When hcp Zn (P63/mmc) (at 12 GPa) is calculated with GGA-PBEsol (remark: without LO-TO splitting), the highest Γ-point phonon frequency is 192 cm⁻¹. When Zn (hcp, P63/mmc) at ambient pressure is measured, the highest zone-centre phonon is 4.57 THz (80 K, Γ3+ mode).
We ran MACE-MPA-0 (machine-learned potential) on MoSi2-type Ti2Pd (I4/mmm) (+1.5% biaxial strain in the (001) plane, other dimensions held) and found that its ΔE vs. the undeformed cell is 6.810 meV/atom and its direction-averaged in-plane stress σ$_{ip}$ (positive for tension) is 4.356 GPa.
We ran GGA-PBEsol on Al$_4$SbAs$_3$ (P$\bar{4}$3m, No. 215) and found that its calculated Vickers hardness (empirical relation) is 5.440 GPa, its polycrystalline P-wave velocity is 5.449 km s⁻¹, its S-wave velocity of the polycrystalline material is 3.055 km s⁻¹ and its θ$_D$ from elastic constants is 348.8 K.
When w-aluminium nitride (-1.2% uniaxial strain along [1-100]) is calculated with GGA-PBE, the calculated band gap is 4.08 eV. When unstrained AlN (adamantine, P63mc) is measured, the band gap is 6.2 eV (300 K).
We ran GGA-PBEsol on cubic rhenium(VI) oxide (at 10 GPa) and found that its lowest Γ-point phonon frequency excluding acoustic modes (imaginary reported as negative) is 367.8 cm⁻¹.
We ran GGA-PBEsol on vacancy-ordered double perovskite Rb2TeBr6 (Fm-3m) and found that its Hill shear modulus is 6.51 GPa, its polycrystalline Young's modulus (Hill) is 16.71 GPa, its elastic constant C$_{11}$ is 19.30 GPa, its elastic constant C$_{12}$ is 9.63 GPa and its elastic constant C$_{44}$ is 7.95 GPa.
We ran GGA-PBEsol on Al$_2$Ru$_3$Nb (P$\bar{3}$m1, No. 164) (remark: without LO-TO splitting) and found that its highest Γ-point phonon frequency is 331 cm⁻¹.
When rock-salt titanium mononitride (Fm$\bar{3}$m, No. 225) is calculated with GGA-PBEsol, the incompressibility is 300 GPa. As measured, it has a bulk modulus of 292 GPa.
We ran GGA-PBE on L12 titanium trialuminide (Pm$\bar{3}$m, No. 221) and found that its density of states within about 0.4 eV of the Fermi energy is 0.545 states/eV per atom.
We ran PET-MAD-S 1.6+D3(BJ) (machine-learned potential) on zinc germanium dinitride (R$\bar{3}$m, No. 166) and found that its lowest Γ-point phonon frequency excluding acoustic modes (imaginary reported as negative) is 108.2 cm⁻¹.
We ran GGA-PBEsol on Mg$_4$Ba (I4/mmm, No. 139) and found that its heat of formation is 0.02 eV atom⁻¹.
When CaPb3Se4 (Pm-3m) is calculated with vdW-DF-C09, the calculated band gap is 0.42 eV.
We ran optB88-vdW on Hf$_2$CB (R$\bar{3}$m, No. 166) (on the lattice of Hf2CN) and found that its density of states within about 0.2 eV of the Fermi energy is 0.392 states/eV per atom and its average v$_F$ is 6.133 10⁵ m/s.
We ran r²SCAN on rock-salt ScS (Fm-3m) (+0.75% uniaxial strain along [110]) and found that its electron-phonon coupling strength λ is 0.933 and its electron mean free path at room temperature is 2.545 nm. Experiment gives unstrained ScS (rocksalt, Fm-3m) an electron–phonon coupling constant of 0.61 (ceramic, by McMillan's formula, specific heat with McMillan formula).
We ran r²SCAN on hexagonal trilithium phosphide and found that its orientationally averaged effective hole mass (harmonic average) is 0.664 m_e.
When AlGa$_2$N$_3$ (P3m1, No. 156) is calculated with GGA-PBEsol, the calculated minimum direct band gap is 2.302 eV. Experiment gives AlGa2N3 (alloy, P63mc) a band gap of 4.09 eV (film, photoluminescence peak).
We ran MS2 on Ga2AlP3 (I-4m2) and found that its average volume per atom is 20.6 Å^3/atom.
We ran GGA-PBEsol on Pb$_3$BaSe$_4$ (Pm$\bar{3}$m, No. 221) and found that its incompressibility is 49 GPa.
When CaF2-type Ga$_2$Pt (+2% biaxial strain in the (110) plane) is calculated with GGA-PBEsol, the mass per unit volume is 10.61 g/cm^3, the mean nearest-neighbour (NN) spacing is 2.565 angstrom, the minimum first-shell distance around Pt is 2.565 angstrom, the longest Pt bond length in the first coordination shell is 2.582 angstrom and the (110) out-of-plane strain is -3.124 %.
When Mo$_2$TiTa (Fm$\bar{3}$m, No. 225) is calculated with GGA-PBEsol, the density of states within about 0.2 eV of the Fermi energy is 1.154 states/eV per atom, the average v$_F$ is 5.026 10⁵ m/s, the ħω_p (directional average) is 7.908 eV and the ⟨ρλ⟩ (orientational average) is 4.978 10⁻¹⁶ Ω m².
When orthorhombic silicon(IV) sulfide (Ibam, No. 72) (+1.2% biaxial strain in the (100) plane) is calculated with MACE-MPA-0+D3(BJ) (machine-learned potential), the average volume per atom is 24.6 Å^3/atom. Measurements on unstrained SiS2 (Ibam) find a volume of 24.65 Å³/atom (diffraction).
We ran GGA-PBEsol on β-brass (ZnCu) and found that its incompressibility is 136 GPa. As measured, it has a bulk modulus of 116.1 GPa (298 K, adiabatic, from single-crystal elastic constants, ultrasonic).
We ran PET-OMAD-S (machine-learned potential) on ZrCo$_2$Si$_2$ (I4/mmm, No. 139) (at 20 GPa) and found that its Hill shear modulus is 135.7 GPa, its polycrystalline Young's modulus (Hill) is 348.5 GPa, its elastic constant C$_{11}$ is 397.1 GPa, its elastic constant C$_{12}$ is 208.2 GPa, its elastic constant C$_{13}$ is 191.0 GPa and its elastic constant C$_{33}$ is 444.6 GPa.
When TiAgPt2 (P-6m2) (on the lattice of TiAgAl2) is calculated with LDA, the net magnetic moment μ is 0.00 μB per atom.